DFT results

MnZnTe3O8 in C2
functional: PBE+U
net magnetization: 0.00 μB per atom

MnSe2 in Pa-3, ferromagnetic configuration
functional: SCAN
net magnetization: 1.13 μB per atom
experimental value: MnSe2 (P-3m1): saturation moment per atom 1.3 μB (monolayer, film, approximate, MBE-grown on GaSe-seeded GaAs)

Bi2RuAlO6 in P4/mmm, 8 GPa
functional: vdW-DF-C09
net magnetization: 0.05 μB per atom

LaBiFe2O6 in R3, +2% biaxial strain in the (0001) plane, other dimensions held
functional: DFT (LDA)
net magnetization: 0.00 μB per atom

Co2Ag3Cu in P2/m
functional: DFT (PBE)
net magnetization: 0.56 μB per atom

TaNb3Co8 in R3m, -2% (0001) biaxial strain
functional: DFT (PBE)
remark: doubtful
net magnetization: 0.04 μB per atom

Fe5Rh4Co in P4/m
functional: SCAN
net magnetization: 2.21 μB per atom

BaSrRu2O6 in Imm2, +2% (001) biaxial strain
functional: hybrid DFT (HSE06)
net magnetization: 0.40 μB per atom

Cr3MnSe4 in P2/m, uniaxial strain ∥ [100]: +2.4%
functional: DFT (PBEsol)
net magnetization: 0.10 μB per atom

MoFe2B4 in Immm
functional: DFT (PBE)
net magnetization: 0.20 μB per atom

orthorhombic LiMnO2, +1.5% (010) biaxial strain
functional: hybrid DFT (HSE06)
net magnetization: 0.00 μB per atom

Co in Fm-3m
functional: DFT (PBEsol)
net magnetization: 1.61 μB per atom
experimental value: saturation moment per atom 1.7 μB (close-packed cubic)

FeRhPd2 in Fm-3m, with the lattice vectors of FeCoPd2
functional: DFT (PBEsol)
net magnetization: 0.86 μB per atom

AlInMnNi in P4/mmm, +1% biaxial strain in the (001) plane
functional: DFT (LDA)
net magnetization: 0.54 μB per atom

ReCoCuPb in F-43m
functional: DFT (PBE)
net magnetization: 0.72 μB per atom

RuCo3Si4 in R3, +1% (0001) biaxial strain
functional: DFT (PBEsol)
net magnetization: 0.11 μB per atom

Fe2CoPd in P4/mmm, -2.4% biaxial strain in the (001) plane
functional: DFT (PBE)
net magnetization: 1.88 μB per atom

Cu3ZnO4 in Cmmm
functional: DFT (PBEsol)
remark: doubtful
net magnetization: 0.14 μB per atom

MnRuCo2Pb2 in P-3m1
functional: revPBE
net magnetization: 0.94 μB per atom

NiPt in P2
functional: DFT (PBEsol)
net magnetization: 0.52 μB per atom
experimental value: Ni0.5Pt0.5 (alloy, Fm-3m): saturation moment per atom 0.22 μB (average moment per atom)

BaCr2Bi2O in P4/mmm
functional: DFT (PBEsol)
net magnetization: 0.92 μB per atom

CoAg3 in P-6m2
functional: DFT (PBE)
net magnetization: 0.45 μB per atom

Fe2Pt3Pd3 in P4mm, on the lattice of Fe2Pt3Ni3
functional: DFT (PBEsol)
net magnetization: 1.00 μB per atom

Cu3GeO4 in Cm
functional: rVV10
net magnetization: 0.14 μB per atom